DFT results

Pb2ZrNbO6 (P4mm), +1.2% biaxial strain in the (001) plane / r2SCAN+rVV10 / calculated VBM–CBM gap: 0.00 eV
high-temperature clinoenstatite (MgSiO3) (C2/c), +1.5% biaxial strain in the (001) plane / DFT (PBE) / mean atomic volume: 11.4 A^3/atom [lab value: unstrained MgSiO3 (Pbca): volume 10.39 Å³/atom (diffraction)]
AlScO₃ (R-3c) / MACE-MPA-0 (machine-learned potential) / lowest optical-branch frequency at the BZ center (negative for an imaginary mode): -224.8 1/cm
HFeO₂ (P-1), at p = 4 GPa / DFT (PBEsol) / mean atomic volume: 8.4 A^3/atom [lab value: HFeO2 (Cmc21) at ambient pressure: volume 9.32 Å³/atom (diffraction)]
InGaO₃ (Cm) / DFT-LDA / mean atomic volume: 11.8 A^3/atom [lab value: InGaO3 (P63/mmc): volume 11.42 Å³/atom (diffraction)]
ZnGaInO₄ (R3m), -1.5% equibiaxial strain in (0001) / PBE+D4 / calculated VBM–CBM gap: 1.08 eV [lab value: unstrained ZnGaInO4 (R-3m): band gap 3.5 eV (single crystal)]
HgCdMgSe₃ (P3m1) / DFT-LDA / hole effective mass (harmonic mean over directions): 0.102 m₀ / G_Hill: 13.13 GPa / Young's modulus E in the Hill approximation: 36.54 GPa / single-crystal elastic constant C11: 81.75 GPa / single-crystal elastic constant C12: 49.63 GPa
In₃PAsSb (Imm2) / PET-MAD-S 1.6 (machine-learned potential) / mean atomic volume: 29.5 A^3/atom